{"formula": "Lu7Ag4Cu3S14", "sg": "P3", "xc": "DFT-r2SCAN", "binding energy of a hydrogen-like donor [meV]": 100.6, "orbital radius of a hydrogen-like donor [Å]": 5.2, "static permittivity that screens a point charge": 14.0}
{"formula": "InSb3Se6", "sg": "P21/m", "xc": "r2SCAN+rVV10", "volume [Å³ per atom]": 27.6}
{"formula": "Hf18Si19", "sg": "P-4m2", "xc": "DFT-r2SCAN", "density [g/cm³]": 9.90, "energy above competing phases [meV/atom]": 43, "cohesive energy [eV/atom]": 6.28, "states at Fermi level [per eV per atom]": 0.23}
{"formula": "Nb9C6Sb2", "sg": "Cm", "xc": "DFT-r2SCAN", "bulk modulus [GPa]": 185}
{"formula": "KGdI4", "sg": "P-1", "xc": "an estimate of Ce³⁺'s light (PBEsol ΔSCF and a learned potential's force constants, scaled to measurement)", "estimated energy of Ce³⁺'s 5d-4f emission [eV]": 3.23}
{"formula": "CuMg31Ti7NbN32", "sg": "P1", "xc": "r2SCANh", "calculated band gap [eV]": 2.04}
{"formula": "CuGa2O3(OH)", "sg": "Pmn21", "xc": "the RPA on parting layers (on PBEsol's orbitals, with r2SCAN+D4's spacing and relaxation)", "exfoliation energy by the RPA [meV/Å²]": 72.7}
{"formula": "Ba3AlO4F", "sg": "I4/mcm", "xc": "r2SCAN+rVV10", "formation energy [eV per atom]": -3.35}